Calculated properties

## trigonal CaO₆PbSe (space group No. 149)
SevenNet-l3i5 (machine-learned potential) results
remark: without LO-TO splitting
highest zone-center phonon frequency: 606 cm⁻¹

## NbAg3 (space group P4/nmm), -0.5% uniaxial strain along [001]
LDA results
density of states within about 0.2 eV of the Fermi level: 0.425 states/eV per atom
energy relative to the unstrained cell: 0.153 meV/atom
uniaxial stress, positive in tension: -0.636 GPa

## triclinic AsGeSb₃SnZn₂ (space group No. 1), at 1.5 GPa
PBEsol results
density of states within about 0.2 eV of the Fermi level: 0.026 states/eV per atom

## Lu2Pd5PtSi (space group Cm)
OFR2 results
remark: doubtful: it includes the strain energy of another functional's geometry
formation energy: -0.91 eV per atom

## tetragonal Ge₃MoV₄ (space group No. 140)
PET-MAD-S 1.6 (machine-learned potential) results
formation energy: -0.34 eV per atom

## tetragonal FePdSb₂Ti₂ (space group No. 122), at 2.5 GPa
r2SCAN results
volume: 17.9 Å³ per atom

## tetragonal Ag₃Lu₂Y (space group No. 123)
PBEsol results
volume: 22.0 Å³ per atom

## rhombohedral As₅Ga₃In₅Sb₃ (space group No. 160), -2.4% biaxial strain in the (0001) plane
PBEsol results
volume: 27.6 Å³ per atom

## orthorhombic BaBiCuS₂Se (space group No. 63)
PET-OMat-S (machine-learned potential) results
volume: 26.0 Å³ per atom

## orthorhombic AlAu₃NiPd₃ (space group No. 40)
r2SCAN results
volume: 15.2 Å³ per atom

## tetragonal AsIn₂Sb (space group No. 129), started as P4/nmm
v2-sregTM results
remark: doubtful
density of states within about 0.2 eV of the Fermi level: 0.335 states/eV per atom

## tetragonal O₉Pb₂SnTi₃ (space group No. 123), at 6 GPa
MACE-MPA-0 (machine-learned potential) results
volume: 12.1 Å³ per atom

## Lu2Co3NiSi4 (space group C222)
PBEsol results
volume: 13.8 Å³ per atom

## monoclinic C₄Nb₂WZr (space group No. 12)
SOGGA11 results
density of states within about 0.2 eV of the Fermi level: 0.397 states/eV per atom

## orthorhombic CaCu₂O₃ (space group No. 59), +3% uniaxial strain along [100]
r2SCAN results
lattice constant a: 4.196 Å
lattice constant b: 9.861 Å
lattice constant c: 3.561 Å
density: 4.849 g/cm³
mean distance to the nearest neighbour: 1.920 Å
shortest distance from Cu to its first shell of neighbours: 1.847 Å
experiment: CaCu2O3 (Pmmn): a = 9.946, b = 4.079, c = 3.46 Å (on the paper's own axes)

## SrMg2O3 (space group Immm)
r2SCAN results
volume: 12.2 Å³ per atom

## tetragonal MnPt (space group No. 123), +0.75% uniaxial strain along [100]
HISS results
remark: doubtful: the run may have ended in a false, metastable or unconverged electronic or spin state
density of states within about 0.4 eV of the Fermi level: 0.219 states/eV per atom
largest spin moment on one atom: 4.508 μB
experiment: unstrained MnPt (P4/mmm): ordered moment 4.3 μB (for Mn, neutron diffraction)

## orthorhombic CaLaTe₄Y₂ (space group No. 74), Imma order with 46% unlike pairs
PBEsol results
computed band gap: 0.00 eV

## cubic plutonium monotelluride (space group No. 221)
HSE06 results
density of states within about 0.2 eV of the Fermi level: 0.426 states/eV per atom
spin polarisation near the Fermi level: 99.85 %
largest spin moment on one atom: 5.591 μB

## Cu3In2Sn3 (space group R-3m)
LDA results
formation energy: 0.24 eV per atom

## trigonal Al₅CuIrTi (space group No. 156), +2% biaxial strain in the (0001) plane
PBEsol results
density of states within about 0.2 eV of the Fermi level: 0.547 states/eV per atom
energy relative to the unstrained cell: 7.536 meV/atom
mean in-plane stress, positive in tension: 3.833 GPa

## orthorhombic GeLi₂S₄Zn (space group No. 42)
evGW@r2SCAN results
computed band gap: 4.51 eV
experiment: GeLi2S4Zn (β, monoclinic, Pc): band gap 3.49 eV

## cubic IrMn₃ (space group No. 221)
PBEsol results
remark: doubtful: the cell is unstable against strain in DFT
bulk modulus: 314 GPa

## orthorhombic C₃Hf₄S (space group No. 65)
MACE-MPA-0 (machine-learned potential) results
shear modulus (Hill average): 139.7 GPa
Young's modulus (Hill average): 346.7 GPa
Poisson's ratio (Hill average): 0.241
longitudinal speed of sound in a polycrystal: 5.862 km/s
transverse speed of sound in a polycrystal: 3.423 km/s
elastic Debye temperature: 473.3 K